Computed values

In3Sb2As (P3m1, #156), under +1.5% shear between [0001] and [11-20] by DFT (PBE) => mean nearest-neighbour (NN) spacing 2.771 Å, minimum first-shell coordination distance d_min of As 2.680 Å, largest As–ligand distance in the first coordination shell 2.769 Å
TaGe (I4_1md, #109) by WC => density of states within about 0.2 eV of the Fermi energy 0.884 states/eV per atom, Fermi-surface average of vF 2.307 10⁵ m/s
Cs2LiVS4 (Fddd, #70), uniaxial strain ∥ [010]: +1.2% by DFT (PBEsol) => calculated direct gap Eg,dir 1.587 eV
LiPd2Sn (Fm-3m) by PW91 => atomic volume 16.2 Å3/atom; vs observed: volume = 15.36 Å³/atom (diffraction)
InGa3N4 (P3m1, #156) by DFT (PBE) => electron band mass 0.10 m₀
AlSbO4 (P3121), -3% biaxial strain in the (0001) plane by PBE+D3 => energy relative to the unstrained structure 3.981 meV/atom, mean in-plane normal stress in the tension-positive convention -1.530 GPa
Li2TaSbO6 (R3, #146), under 3 GPa pressure by DFT (PBE) => calculated direct gap Eg,dir 3.451 eV
TaPt2Te6 (C2/m, #12) by rev-vdW-DF2 => density of states within about 0.2 eV of the Fermi energy 0.519 states/eV per atom
WSiO4 (I-4m2, #119) by DFT (PBEsol) => atomic volume 10.7 Å3/atom
MoReS3Te (P3m1, #156), under 1 GPa pressure by PBE+D3(BJ) => lattice parameter along the a axis 3.271 Å, lattice constant c 12.08 Å, mass per unit volume 7.507 g/cm^3, mean nearest-neighbour (NN) spacing 2.448 Å, minimum first-shell coordination distance d_min of Mo 2.404 Å, largest Mo–ligand distance in the first coordination shell 2.705 Å
PbZnTe2 (P3m1, #156) by DFT (r2SCAN) => orientationally averaged effective hole mass (harmonic average) 0.493 m₀
Fe2TiO5 (Cmcm) by DFT (r2SCAN) => magnetic moment per atom 0.00 Bohr magnetons per atom
CdO (cadmium oxide) (Fm-3m, #225), uniaxial [110] strain of +1.6%, laterally clamped by DFT (PBEsol) => lowest ω_opt(Γ) (< 0 if imaginary) 226.3 cm^-1
TiPd2Te4Se2 (P3m1) by DFT (PBE) => density of states within about 0.2 eV of the Fermi energy 0.525 states/eV per atom
Sn3GeSi2N8 (Pm) by SevenNet-0 (machine-learned potential) => lowest ω_opt(Γ) (< 0 if imaginary) 74.94 cm^-1
HfOTe (P-6m2, #187), same cell size and shape as PtOTe by LDA (VWN) (remark: doubtful: a control may not isolate what it is meant to, or may not be quite as described) => density of states within about 0.2 eV of the Fermi energy 0.062 states/eV per atom
Ga4Se3S (R3m, #160) by PBE+D3(BJ) => atomic volume 23.6 Å3/atom
spinel cadmium aluminate, uniaxial [001] strain of +1.6%, laterally clamped by HSE06@PBE => calculated direct gap Eg,dir 4.303 eV
BiAlO3 (P3m1, #156) by PBE+D3(BJ) => atomic volume 13.2 Å3/atom
Zn2SnO4 (zinc orthostannate) (Pbam, #55) by RPBE => atomic volume 12.5 Å3/atom
HfTiZr2O8 (P-42m, #111), uniaxial strain ∥ [001]: +1.5% by GW (G0W0@PBE) => calculated E_gap 5.18 eV
spinel magnesium gallate (Fd-3m, #227), under biaxial strain of -3% in the (001) plane by GFN1-xTB (tight binding) => atomic volume 10.8 Å3/atom
Al7P3As2Sb2 (R3m, #160) by WC => orientationally averaged effective hole mass (harmonic average) 0.262 m₀
stishovite (silica) (P4_2/mnm, #136), uniaxial strain ∥ [110]: -1.2% by DFT (PBEsol) => atomic volume 7.8 Å3/atom; vs observed: unstrained SiO2 (P42/mnm): volume = 7.75 Å³/atom (diffraction)
B3AlP2As2 (R3m) by PET-OMat-S (machine-learned potential) => c44 55.76 GPa, Voigt-Reuss-Hill Poisson ratio ν_VRH 0.249, Vickers hardness (empirical model) 9.759 GPa, aggregate compressional wave velocity VP 7.099 km s⁻¹, S-wave velocity of the polycrystalline material 4.104 km s⁻¹, θD^el 554.0 K
B2 potassium bromide by DFT (PBEsol) => low-frequency dielectric constant 8.6; vs observed: KBr (NaCl structure, Fm-3m): static permittivity = 4.78
ScBN2 (P3m1, #156), same cell size and shape as AlBN2 by vdW-DF-cx => calculated E_gap 1.92 eV
NbPtSe4 (P2/m, #10) by revTPSS => density of states within about 0.2 eV of the Fermi energy 0.600 states/eV per atom
Ag3In3Bi2 (Pm), +2% biaxial strain in the (001) plane by DFT (r2SCAN) => atomic volume 24.7 Å3/atom
InB5P6 (Amm2, #38) by optB88-vdW => atomic volume 18.3 Å3/atom
hexagonal gallium nitride by DFT (PBEsol) => atomic volume 11.5 Å3/atom; vs observed: volume = 11.52 Å³/atom (diffraction)
h-BN (P63/mmc), -3% uniaxial strain along [1-100] by rev-vdW-DF2 => atomic volume 8.7 Å3/atom; vs observed: unstrained BN (P63/mmc): volume = 9.04 Å³/atom (diffraction)